Simulation summary

## BaSiF6 (Fm-3m), +3% biaxial strain in the (001) plane
r²SCAN results
volume: 20.7 Å³ per atom
expt.: unstrained BaSiF6 (R-3m): volume = 13.08 Å³/atom (diffraction)

## Ra$_{2}$YBiO$_{6}$ (C2/m, monoclinic)
r²SCAN results
remark: doubtful
lowest optical phonon at the zone centre (negative if imaginary): 56.03 cm⁻¹
mean electronic relative permittivity: 4.421
long-wavelength refractive index (mean over directions): 2.103

## InGa$_{3}$As$_{4}$ (R3m, rhombohedral)
LDA results
remark: without LO-TO splitting
highest zone-center phonon: 271 cm⁻¹

## Ta$_{5}$VC$_{3}$ (P3m1, trigonal)
MACE-MPA-0 (machine-learned potential) results
lowest optical phonon at the zone centre (negative if imaginary): 49.97 cm⁻¹

## Ti6Zn2Al3In (I4mm)
r²SCAN results
density: 5.237 g/cm³
mean distance to the nearest neighbour: 2.791 Å
lattice constant a: 4.006 Å
lattice constant c: 24.25 Å
mean distance from Al to its 12 nearest neighbours: 2.852 Å
mean distance from In to its 12 nearest neighbours: 2.916 Å

## TaIrSi (F$\bar{4}$3m, cubic), -1.5% biaxial strain in the (001) plane
WC results
volume: 17.0 Å³ per atom
expt.: unstrained TaIrSi (Pnma): volume = 14.64 Å³/atom (diffraction)

## AsSeCl (P2$_{1}$/m, monoclinic)
rVV10 results
formation energy: -0.46 eV per atom

## NaPbIrH$_{6}$ (F$\bar{4}$3m, cubic)
LDA results
remark: without LO-TO splitting
highest zone-center phonon: 1990 cm⁻¹

## Pd$_{3}$Zn (R$\bar{3}$m, rhombohedral)
r2SCAN-L results
density of states within about 0.4 eV of the Fermi level: 0.885 states/eV per atom

## beta-Ga$_{2}$O$_{3}$, +2% biaxial strain in the (001) plane, other dimensions held
PBEsol results
remark: without LO-TO splitting
highest zone-center phonon: 707 cm⁻¹
expt.: unstrained Ga2O3 (beta, monoclinic, C2/m): highest zone-centre phonon = 767.3 cm⁻¹ (293 K, polarized micro-Raman)

## ScKTe$_{2}$ (P$\bar{3}$m1, trigonal), on the lattice of ScAgTe2
B1WC results
calculated band gap: 1.37 eV

## B$_{4}$NP$_{2}$As (Pmm2, orthorhombic)
r2SCAN+rVV10+SOC results
volume: 10.6 Å³ per atom

## Li2CdSnTeSe3 (Cm)
HSE06 results
calculated band gap: 1.85 eV

## K$_{2}$PbSnSb$_{2}$ (P3m1, trigonal)
LDA results
lowest optical phonon at the zone centre (negative if imaginary): 32.32 cm⁻¹

## Cu2GaGe3 (P-4m2)
GAM results
volume: 17.6 Å³ per atom

## Na$_{2}$SnSTe$_{2}$ (P3m1, trigonal), on the lattice of Ag2SnSTe2
r2SCAN+SOC results
density of states within about 0.2 eV of the Fermi level: 0.510 states/eV per atom